magnesium orthovanadate [Cmce], Ca_Mg (site 2 of 2), 1 in 6 by HSE06 => calculated widest gap near the Fermi level 5.090 eV, calculated gap between filled and empty levels 5.090 eV; vs experiment: undoped Mg3V2O8 (Cmce): optical gap 3.85 eV (fundamental absorption boundary, optical absorption)
Na2AgP [Cmcm], neutral H interstitial, 32-atom cell by AM05 => calculated widest gap near the Fermi level 0.678 eV, calculated gap between filled and empty levels 0.000 eV
BSe, neutral B vacancy in a sheet, 36-atom cell by TM => calculated widest gap near the Fermi level 1.725 eV, calculated gap between filled and empty levels 0.000 eV
La3LuO6 [R-3], neutral O vacancy (site 1 of 2), 40-atom cell by LDA => calculated widest gap near the Fermi level 2.748 eV, calculated gap between filled and empty levels 0.835 eV
AsCuO4Tl2 [P2_1], V_Tl^0 (3-fold site), 32-atom cell by PBEsol => calculated widest gap near the Fermi level 2.005 eV, calculated gap between filled and empty levels 0.000 eV
CrCu2S4, Fe_Cu in a sheet, 1 in 8 by r2SCAN (remark: doubtful) => calculated widest gap near the Fermi level 0.322 eV, calculated gap between filled and empty levels 0.322 eV
RbK2TeH [P4/mmm], Bi substituting for Te, 1 in 8 by PBEsol => calculated widest gap near the Fermi level 1.951 eV, calculated gap between filled and empty levels 0.000 eV
MnBi2S4 [C2/m] by PBEsol (remark: not the ground state) => calculated widest gap near the Fermi level 0.223 eV, calculated gap between filled and empty levels 0.223 eV
Sr3Ga3Ge2TaO14 [P321], neutral Ge vacancy, 46-atom cell by HSE06 (remark: doubtful) => calculated widest gap near the Fermi level 1.822 eV
chalcopyrite AgAlS2 [I-42d], Ni substituting for Ag, 1 in 8 by HSE06 => calculated widest gap near the Fermi level 2.552 eV, calculated gap between filled and empty levels 2.552 eV, net spin moment of the cell 1 μB, largest spin moment on one atom 0.936 μB; vs experiment: undoped AgAlS2 (chalcopyrite, I-42d): band gap 3.13 eV
Bi2O7Sr2 [Imma], Sb_Bi (site 1 of 2), 1 in 8 by RS-DDH => calculated widest gap near the Fermi level 2.252 eV, calculated gap between filled and empty levels 2.252 eV
pseudobrookite-type magnesium dititanate by HSE06 => calculated widest gap near the Fermi level 4.483 eV, calculated gap between filled and empty levels 4.483 eV; vs experiment: band gap 3.6 eV (298 K)
CuF6Y [R-3] by HSE06 => calculated widest gap near the Fermi level 5.515 eV, calculated gap between filled and empty levels 4.002 eV, largest spin moment on one atom 1.260 μB
H6IrKPb [P3m1] by PBEsol => calculated widest gap near the Fermi level 1.793 eV, calculated gap between filled and empty levels 1.793 eV
alpha-silver gallium oxide, Au_Ga, 1 in 7 by M05-2X => calculated widest gap near the Fermi level 5.255 eV, calculated gap between filled and empty levels 5.255 eV, net spin moment of the cell 2 μB, largest spin moment on one atom 0.959 μB; vs experiment: undoped AgGaO2 (R-3m): optical gap 2.4 eV (powder, optical onset)
CaNa2O4Zn2 [C2/m], V_O^0 (next to 1 Zn), 27-atom cell by HISS => calculated widest gap near the Fermi level 2.641 eV, calculated gap between filled and empty levels 2.641 eV